First-principles data

formula; space group; system; method; remark; result; measured
Cs2SiF6; Fm-3m; +2% biaxial strain in the (111) plane, other dimensions held; sX-LDA; -; computed E_g^dir 9.095 eV; -
cubic antiperovskite Ca₃SnO; -; -; DFT-HSE06; -; computed E_g^dir 0.436 eV; -
cubic MgZnAl₄O₈; F-43m; P = 8 GPa; N12-SX; -; computed E_g^dir 7.070 eV; -
rhombohedral Mg₂PbHg₄Se₇; R3m; P = 2 GPa; DFT-HSE06; -; computed E_g^dir 0.755 eV; -
SnPt3S3Se5; Pm; -1% biaxial strain in the (001) plane; r²SCAN+D3(BJ); -; computed E_g^dir 0.998 eV; -
tetragonal ordered Mg₀.₅Zn₀.₅O; I-42d; (001) biaxial strain, ε = -0.75%; DFT-HSE06; -; computed E_g^dir 3.766 eV; Mg0.5Zn0.5O (alloy, P63mc): band gap = 4.5 eV (film)
monoclinic Pb₂ZnSn₃S₆; C2/m; -; DFT-HSE06; -; "computed E_g^dir 0.735 eV; 50th-percentile optical transition energy 3.166 eV"; -
rhombohedral Ag₈SF₆; R-3; -; DFT-PBEsol; doubtful: the gap is so narrow that the bands may be crossed or inverted; computed E_g^dir 0.258 eV; -